* Ru5 W1 (#189): HISS volume 13.5 Å³/atom
* Na2 Pd3 (#12): HISS volume 20.7 Å³/atom
* Cd3Hg2S5 (R3m): PET-OMAD-S+D3(BJ) (machine-learned potential) volume 24.2 Å³/atom
* Ba1 O3 Pb1 (#148): MACE-MPA-0 (machine-learned potential) volume 18.0 Å³/atom [measured: Ba1 O3 Pb1 (C2/m): volume 15.47 Å³/atom (diffraction)]
* Fe2 Pb1 Ti1 (#225): PET-OMat-S (machine-learned potential) volume 14.5 Å³/atom
* Ga1 S1 (#166): r2SCAN+D4 volume 21.6 Å³/atom [measured: Ga1 S1 (P63/mmc): volume 21.57 Å³/atom (diffraction)]
* HfZrRh2P2 (R3m): LDA volume 16.9 Å³/atom
* YRhPO (P4/nmm): PBEsol volume 15.1 Å³/atom
* Nb1 Ru6 Ta3 (#38): r²SCAN volume 15.6 Å³/atom
* 4H-SiC, biaxially strained by -3.6% in the (0001) plane: PBEsol+D3(BJ) volume 9.6 Å³/atom [measured: unstrained SiC (R3m): volume 10.33 Å³/atom (diffraction)]
* Al1 Li1 Pd1 Ti1 (#216): MS2 (remark: doubtful: the cell isn't fully relaxed) volume 14.3 Å³/atom
* Au1 Li1 Si2 Sr1 (#119): r2SCAN+SOC volume 19.3 Å³/atom